1. Cs2NaTlF6 (Fm-3m): HSE06 theoretical Eg (direct) 5.66 eV
2. (21-30)-oriented hexagonal antiperovskite Ba3SbN surface: r²SCAN+rVV10 (remark: perhaps lowered by a distortion) γ_surf 0.67 J m⁻²
3. CoIr (P-6m2): r²SCAN ΔHf 0.01 eV/atom
4. Sr2GaN (Cmcm): r²SCAN ΔHf -0.55 eV/atom
5. MgMnO3 ilmenite: r²SCAN r2SCAN saturation magnetization μ_0M_s 0.00 T
6. (211)-oriented TiNiPt6 surface (P4/mmm): r²SCAN γ_surf 2.23 J m⁻²
7. (001)-oriented δ′-strontium metasilicate surface (P21/c): r²SCAN E_vac − E_VBM 6.19 eV
8. Ni2PtGa (P4/mmm): r²SCAN shear modulus 92 GPa, Young's modulus 240 GPa
9. NaMgH3 (Pm-3m): r²SCAN volume per atom 11.2 Å^3/atom; vs observed: NaMgH3 (Pnma): volume 11.39 Å³/atom (diffraction)
10. silver gallium telluride (I-42d): HSEsol theoretical bandgap energy 1.21 eV; vs observed: band gap 1.32 eV (chalcopyrite, 298 K, direct)
11. CaY2Se2S2 (P2/m): r²SCAN total magnetic moment per atom 0.00 μB per atom
12. Sr2IrO5 (Pnma), (100) surface: r²SCAN+rVV10 γ_surf 1.02 J m⁻²
13. AlTiNbO6 (Pc): r²SCAN volume per atom 10.4 Å^3/atom
14. InNb3O9 (P21): r²SCAN shear modulus 43 GPa, Young's modulus 111 GPa
15. (001)-oriented TaGe surface (Pnma): r²SCAN γ_surf 1.13 J m⁻²
16. L10 iron platinum: r²SCAN largest atom-resolved magnetic moment 3.29 μB, spontaneous magnetization 1.49 T, spin polarization ratio at the Fermi energy (absolute value) 56 %, ferromagnetic stabilization energy relative to the lowest competing magnetic order 24 meV per magnetic atom; vs observed: ordered moment 2.8 μB (for Fe, by neutron diffraction, on a bulk sample), net moment 1.7 μB/atom
17. ZnIn2SnP4 (I-4): r²SCAN shear modulus 39 GPa, Young's modulus 98 GPa
18. Li2V6O13 (C2/m): r²SCAN total magnetic moment per atom 0.29 μB per atom
19. (110)-oriented Ag2AlBS4 surface (I-4): r²SCAN γ_surf 0.69 J m⁻²
20. (100)-oriented Zr4MnCu surface (I422): r²SCAN γ_surf 1.76 J m⁻²
21. Cs2Na(CO3)F (C2): r²SCAN ΔHf -2.08 eV/atom
22. (0001)-oriented CoNb4S8 surface (P63/mmc): r²SCAN+rVV10 γ_surf 0.66 J m⁻²
23. Ba3FeSbO7 (I4mm): PBEsol+DMFT at 600 K magnetic-ion contribution to the states at the poorer edge of the DMFT gap (0 if there is no gap or a wide band sets it) 0.00 %
24. CuV2O6 (P-1): r²SCAN+DMFT at 600 K magnetic-ion contribution to the states at the poorer edge of the DMFT gap (0 if there is no gap or a wide band sets it) 21 %